DFT results

| Compound | Symmetry | Case | Theory | Result | measured |
|---|---|---|---|---|---|
| CdAl4As4Se | R3m, rhombohedral | - | DFT (r2SCAN) | lattice parameter a 4.050 Å; cell length c 50.36 Å; ρ 4.171 g/cm³; average distance from each atom to its closest neighbor 2.465 Å | - |
| eta-AuSn4 | Ccce | +0.8% biaxial strain in the (010) plane | DFT (r2SCAN) | lattice parameter a 6.542 Å; length of lattice vector b 11.91 Å; cell length c 6.586 Å; ρ 8.693 g/cm³; average distance from each atom to its closest neighbor 2.900 Å; shortest Sn nearest-neighbour distance 2.900 Å | AuSn4 (Ccce): a = 6.547, b = 11.757, c = 6.496 Å (X-ray diffraction, on the paper's own axes); unstrained AuSn4 (η, PtSn4 type, Aea2): density = 9.2 g/cm³ |
| Ag8Al | I4/mmm, tetragonal | -1.5% biaxial strain parallel to (110) | DFT (r2SCAN) | lattice parameter a 8.670 Å; cell length c 4.041 Å; ρ 9.735 g/cm³; average distance from each atom to its closest neighbor 2.831 Å; shortest Al nearest-neighbour distance 2.816 Å; longest center-to-vertex distance in the Al coordination polyhedron 2.879 Å | - |
| Nb2W | C2/m, monoclinic | - | DFT (PBEsol) | lattice parameter a 4.542 Å; length of lattice vector b 4.550 Å; cell length c 5.372 Å; ρ 12.19 g/cm³; average distance from each atom to its closest neighbor 2.766 Å; average distance d_avg from W to the 8 nearest atoms 2.772 Å | - |